Calculated properties

Calculations on CoAg2Cu (space group P4/mmm) with EAM (force field) yield an elastic constant C44 of 65.21 GPa, a Poisson's ratio (Hill average) of 0.355, a longitudinal speed of sound in a polycrystal of 4.470 km/s, a transverse speed of sound in a polycrystal of 2.117 km/s and an elastic Debye temperature of 290.3 K.
With HSE03, we obtain for trigonal BaSi2 (space group P-3m1) (at 2 GPa) (remark: doubtful) a mean Fermi velocity of 6.174 10⁵ m/s.
Calculations on MgIr2Ga (space group P4/mmm, no. 123) (under biaxial strain of -0.75% in the (100) plane) with PET-OMAD-S (machine-learned potential) yield an energy relative to the unstrained cell of 1.836 meV/atom and a mean in-plane stress, positive in tension of -2.849 GPa.
With LDA, we obtain for Co4PdPt3 (space group I4/mmm, no. 139) a density of states within about 0.2 eV of the Fermi level of 1.233 states/eV per atom, a spin polarisation near the Fermi level of -63.60 % and a largest spin moment on one atom of 1.797 μB.
Calculations on InAl2N3 (space group P3m1, no. 156) (+2.25% biaxial strain parallel to (10-10), zero out-of-plane strain) with AM05 yield a computed smallest direct gap of 0.850 eV.
Calculations on HfSn2S6 (space group P-3m1, no. 164) (lattice fixed to that of HfSn2Se6) with rVV10 yield a lowest optical phonon at the zone centre (negative if imaginary) of 10.76 cm⁻¹.
With PET-OMAD-S (machine-learned potential), we obtain for SrMg2P2 (space group P-3m1, no. 164) a bulk modulus of 54 GPa.
Calculations on MgLu3O (space group Pm-3m, no. 221) with LDA yield a longitudinal speed of sound in a polycrystal of 4.227 km/s, a transverse speed of sound in a polycrystal of 2.521 km/s and an elastic Debye temperature of 309.6 K.
Calculations on Ti2Te (space group I4/mmm) with AM05 yield a volume of 17.8 Å³ per atom.
Calculations on KLiCu2Br4 (space group I222, no. 23) (uniaxially strained by +0.5% along [010]) with HISS yield a computed smallest direct gap of 5.079 eV.
With r2SCAN, we obtain for Bi2Ti4O11 (space group C2/m) a volume of 12.2 Å³ per atom. Experimentally, it has a volume of 12.24 Å³/atom (diffraction).
Calculations on RbTlO (space group R3m, no. 160) with LDA yield a volume of 22.8 Å³ per atom.
With vdW-DF3-opt1, we obtain for LaInO3 (lanthanum indium oxide) (space group P63/mmc, no. 194) (uniaxially strained by -2% along [11-20]) a computed band gap of 2.17 eV.
With HSE03+SOC, we obtain for FrLaO2 (space group P63/mmc, no. 194) (remark: without LO-TO splitting) a highest zone-center phonon of 431 cm⁻¹.
Calculations on Ti3In (space group P4/mmm, no. 123) with PBEsol yield a density of states within about 0.2 eV of the Fermi level of 0.990 states/eV per atom, a mean Fermi velocity of 2.641 10⁵ m/s, a Drude plasma energy (mean over directions) of 3.847 eV, a Drude plasma energy (in the basal plane) of 4.029 eV, a Drude plasma energy (along c) of 3.454 eV and a resistivity times mean free path, ρλ (mean over directions) of 12.05 10⁻¹⁶ Ω m².
With MACE-MPA-0+D3(BJ) (machine-learned potential), we obtain for ZnCdOS (space group Cc) a formation energy of -1.04 eV per atom.
Calculations on Zr5Al (space group Cmmm, no. 65) with PET-OMat-S (machine-learned potential) yield a volume of 21.8 Å³ per atom.
With PBEsol, we obtain for Rb2PdBr4 (space group I4/mmm) a volume of 36.5 Å³ per atom.
With WC, we obtain for HfSiC2 (space group P63mc, no. 186) (2.5 GPa) a volume of 12.9 Å³ per atom.
Calculations on AlScN2 (space group P-4m2, no. 115) with PET-OMat-S (machine-learned potential) yield a formation energy of -1.45 eV per atom.
Calculations on LaCu4Pd (space group F-43m) with HSE06 yield a volume of 15.8 Å³ per atom.
Calculations on NiSi (nickel monosilicide) (space group Immm, no. 71) with r2SCAN yield a formation energy of -0.32 eV per atom. Measurements on NiSi (Pnma) find a formation enthalpy of -89.6 kJ/mol (298 K).
With r2SCAN, we obtain for Sr2CaAl (space group P4mm, no. 99) a volume of 40.0 Å³ per atom.
With vdW-DF3-opt2, we obtain for Ir2PdAl3 (space group P4/mmm) (remark: doubtful: it includes the strain energy of another functional's geometry) a formation energy of -0.91 eV per atom.